Task: estimate the r2SCAN+rVV10 with HSE06 band edges result for P41212 MgAs4(100) on I-42d CuInS2(110).
Answer: valence offset (film less substrate) 0.507 eV and conduction offset (film less substrate) 0.722 eV

Task: estimate the r2SCAN+rVV10 result for V3Sb(100) (Pm-3n)/SnO2(100) (P4_2/mnm) (remark: this method failed a lab check: work of separation).
Answer: work of separation 3.91 J/m²

Q: What does DFT-r2SCAN give for rhombohedral Sc-Pd-Pt compound Sc4PdPt2 in R-3m?
A: The volume is 19.5 Å³ per atom.

Q: What does r2SCAN+rVV10 with HSE06 band edges give for the NdOCl(001) (P4/nmm)/Ta3N5(001) (Cmcm) heterointerface (remark: 4f levels left out)?
A: The valence offset (film less substrate) is -3.22 eV and the conduction offset (film less substrate) is 0.480 eV.

Task: estimate the r2SCAN+rVV10 result for a Pt(111) coating on TiO2-terminated cubic perovskite-structured BaTiO3(001).
Answer: spacing 2.24 Å

Task: estimate the r2SCAN+rVV10 result for InSe(0001) (R3m)/Lu2Si2O7(010) (C2/m).
Answer: work of separation 0.441 J/m², shortest distance across 3.05 Å and interface dipole 0.0323 eV

In experiments on GaO(OH) (Pnma), the band gap is 5.27 eV (film).
Task: estimate the G₀W₀@HSE06 result for α-gallium oxyhydroxide in Pnma (start: HSE06).
Answer: least direct gap by G0W0 from HSE06 6.91 eV and excess of the least direct gap over the band gap by G0W0 from HSE06 0.00 eV

Q: What does r2SCAN+rVV10 give for Aea2 Si2CN4(100) on Pm-3m CsPbF3(110)?
A: The work of separation is 1.31 J/m², the shortest distance across is 1.62 Å and the interface dipole is 1.78 eV.

Q: What does r2SCAN+rVV10 give for Bi(01-15) (R-3m)/Cu(100) (Fm-3m), fit 3?
A: The work of separation is 1.32 J/m², the shortest distance across is 2.60 Å and the contact potential is -0.638 eV.

Q: What does r2SCAN+rVV10 give for Ir(001) on BaSO4(001) (baryte structure) (remark: this method failed a lab check: a work of adhesion's change between two substrates)?
A: The work of separation is 0.680 J/m², the work of adhesion (at most twice the metal's surface energy) is 0.676 J/m² and the contact angle is 144 degrees.

Q: What does r2SCAN+rVV10 with HSE06 band edges give for the ZnS(110) (F-43m)/CaTiO3(001) (Pnma) heterointerface, fit 2?
A: The valence offset (film less substrate) is 2.33 eV and the conduction offset (film less substrate) is 1.81 eV.

Q: What does r2SCAN with HSE06 band edges give for a GdSi/Ge(110) stack (remark: 4f levels left out)?
A: The electron barrier is 0.500 eV and the hole barrier is 0.153 eV.

Q: What does r2SCAN+rVV10 give for CaSb2O6(10-12) (P-31m)/BaSe(100) (Fm-3m)?
A: The work of separation is 0.770 J/m², the shortest distance across is 2.50 Å and the interface dipole is 0.824 eV.

Task: estimate the DFT-r2SCAN result for a-ZrO2 with a Tc3W metal gate (remark: a learned potential made the glass; this method failed a lab check: effective work function on HfO₂).
Answer: effective work function 4.21 eV

Task: estimate the r2SCAN+rVV10 result for Nb3Ge(111) (Pm-3n)/CsICl2(0001) (R-3m), fit 2 (remark: this method failed a lab check: work of separation).
Answer: work of separation 2.46 J/m²

Task: estimate the r2SCAN+rVV10 with HSE06 band edges result for the ZnCl2(010) (Pna2_1)/CuGaS2(110) (I-42d) heterointerface.
Answer: valence offset (film less substrate) -2.67 eV and conduction offset (film less substrate) 0.712 eV